Calculated properties

YCo2B2 [Fddd]; HSE12s; calculated band gap: 0.00 eV
Sn2PbGeSe2Te2 [Pm]; HISS; calculated band gap: 0.65 eV
Ca2Ga4Se3S5 [Pm]; HSE06; calculated band gap: 3.32 eV
InGaAl2N4 [I-42m], biaxial ε∥ = +2.4%, (001) plane; HSE06; calculated band gap: 3.06 eV
Cs2K2Cd2Te3Se [C2]; PBEsol; calculated band gap: 0.71 eV
CsNaLa2O4 [P-6m2]; HSE06; calculated band gap: 4.43 eV
NaRuF6 [R-3], biaxial ε∥ = -0.5%, (0001) plane; HSE06 (remark: doubtful: it relaxed to a cell whose proportions differ from the given one's by over 8%); calculated band gap: 3.77 eV
ScIrRhGa [I-4m2]; r²SCAN+SOC; calculated band gap: 0.00 eV
LiInS2 [P3m1]; WC; calculated band gap: 2.18 eV [observed: LiInS2 (orthorhombic wurtzite-type (beta-NaFeO2 type), Pna21): band gap = 3.57 eV (single crystal, 300 K, optical absorption edge)]
chalcopyrite CdGeP2 [I-42d], biaxial ε∥ = +0.5%, (001) plane; HSE06; calculated band gap: 1.63 eV [observed: unstrained CdGeP2 (chalcopyrite, I-42d): band gap = 1.72 eV (298 K, direct)]
PtCu2Sn2 [P-6m2]; LDA; calculated band gap: 0.00 eV
CuGa3P2Se2 [P-4m2]; WC; calculated band gap: 0.34 eV